Calculated properties

[GGA-PBE] wurtzite GaN (P63mc), -1.5% biaxial strain in the (11-20) plane: V/N = 11.5 A^3/atom [observed: unstrained GaN (P63mc): volume = 11.52 Å³/atom (diffraction)]
[PET-OMAD-S (machine-learned potential)] tetragonal Ti₂Ru₃RhAl₂ (#123), (001)-plane biaxial strain: -1%: V/N = 13.5 A^3/atom
[RPBE] rhombohedral silver tantalate (AgTaO₃) (#167): V/N = 12.8 A^3/atom [observed: AgTaO3 (R3c): volume = 12.10 Å³/atom (diffraction)]
[r²SCAN] hexagonal Cd₂AsCl (#187): ρ = 5.749 g/cm³, mean nearest-neighbor separation = 2.830 Å, a = 4.068 Å, lattice constant c = 6.756 Å, average Cl-site bond length (6 nearest neighbors) = 3.037 Å
[DFT-LDA] rhombohedral Hg₂SeTe (#166), constrained to the Cd₂SeTe lattice: electronic density of states near the Fermi level (within about 0.2 eV) = 0.560 states/eV per atom, average Fermi velocity = 6.828 10⁵ m/s
[WC] orthorhombic hafnium monosilicide (HfSi) (#63): computed band gap = 0.00 eV
[GGA-PBEsol] tetragonal Ruddlesden-Popper Sr3Hf2O7 (I4/mmm): conduction-band effective mass = 0.50 m₀
[GGA-PBEsol] Fe2Pt3Ni3 (P-4m2): a = 3.677 Å, lattice constant c = 7.444 Å, ρ = 14.41 g/cm³, mean nearest-neighbor separation = 2.569 Å, shortest Pt–X distance (X in the first shell) = 2.552 Å, longest Pt–neighbour distance in the first coordination sphere = 2.681 Å
[r²SCAN+D3(BJ)] tetragonal tungsten digermanide (WGe₂) (#139): V/N = 14.9 A^3/atom
[SevenNet-0 (machine-learned potential)] trigonal HgZnSe₂ (#156), (0001)-plane biaxial strain: -0.8%: V/N = 26.8 A^3/atom
[PBE+D3(BJ)] GeSiN2 (P3m1): formation energy from the elements = -0.53 eV atom⁻¹
[MEAM (force field)] tetragonal MnCo₄Ni₃ (#115), (100)-plane biaxial strain: +1.5%: V/N = 11.3 A^3/atom
[HSE06@PBE] molybdenum ditelluride (MoTe₂), nanosheet: computed direct gap Eg,dir = 1.668 eV
[r²SCAN] tetragonal PbZnS₂ (#140): formation energy from the elements = -0.66 eV atom⁻¹
[GFN1-xTB (tight binding)] tetragonal SnGeC₁₄ (#115), (001)-plane biaxial strain: +1%: energy relative to the unstrained structure = 2.946 meV atom⁻¹, average in-plane stress (tensile positive) = 6.405 GPa
[PBE+D3(BJ)] tetragonal silicon disulfide (#122): computed band gap = 2.74 eV
[PBE+SOC] AuAg (Pm-3m) (remark: doubtful: it includes the strain energy of another functional's geometry): energy per atom referenced to the CuPt-type structure = 35.17 meV atom⁻¹
[GGA-PBEsol] Be2ZnCdO4 (Pm), -1.5% uniaxial strain along [100]: V/N = 9.7 A^3/atom
[r²SCAN] tetragonal Ga₄AlP₅ (#119): εs = 11.0
[RPBE] cubic perovskite barium ruthenate (#221), constrained to the BaFeO₃ lattice: spin polarization around the Fermi energy = -2.10 %
[Stillinger-Weber (force field)] CdZnTe2 (P-4m2): Hill-averaged shear modulus GH = 19.91 GPa, Hill-averaged Young's modulus = 52.41 GPa, elastic constant C11 = 81.92 GPa, elastic constant C12 = 28.25 GPa, elastic constant C13 = 35.47 GPa, elastic constant C33 = 66.72 GPa
[GGA-PBEsol] cubic barium hydride (BaH₂) (#225): ρ = 3.812 g/cm³, mean nearest-neighbor separation = 2.701 Å, a = 6.239 Å, average Ba-site bond length (8 nearest neighbors) = 2.701 Å [observed: BaH2 (orthorhombic, Pnma): density = 4.16 g/cm³ (298 K)]
[GGA-PBE] TaNbW2C2N2 (Pmm2), +1.5% biaxial strain in the (001) plane: electronic density of states near the Fermi level (within about 0.2 eV) = 0.108 states/eV per atom
[GGA-PBEsol] orthorhombic TaNbO₄ (#47), +0.5% [010] uniaxial strain: V/N = 11.6 A^3/atom
[GGA-PBE] Cs2AgGaCl6 (P-3m1), +0.8% uniaxial strain along [0001]: V/N = 32.2 A^3/atom
[MACE-MPA-0 (machine-learned potential)] In3GaTe4 (I422), at 0.5 GPa: V/N = 31.9 A^3/atom
[PET-MAD-S 1.6+D3(BJ) (machine-learned potential)] TiSiO4 (Cmmm), +1.5% biaxial strain in the (001) plane, other dimensions held: energy relative to the unstrained structure = 6.730 meV atom⁻¹, average in-plane stress (tensile positive) = 7.584 GPa
[GGA-PBEsol] orthorhombic HfZr₂TiO₈ (#21), (001)-plane biaxial strain: +2%: conduction-band effective mass = 0.88 m₀
[MACE-MPA-0 (machine-learned potential)] cubic K₂AgBiI₆ (#225), at p = 2 GPa: V/N = 41.2 A^3/atom
[GGA-PBE] Ge5SiN8 (I-4), +2.25% shear strain between [100] and [001]: energy relative to the unstrained structure = 2.716 meV atom⁻¹, shear stress = 3.426 GPa
[HSE06@PBE] α-silicon nitride, (0001)-plane biaxial strain: -2.25%: computed band gap = 6.55 eV [observed: unstrained Si3N4 (P31c): optical gap = 5.6 eV (powder, diffuse reflectance edge)]
[MACE-MPA-0+D3(BJ) (machine-learned potential)] trigonal Ga₈Te₃Se₃S₂ (#156): lowest q = 0 optical phonon frequency ν_opt (minus sign if imaginary) = 14.90 cm-1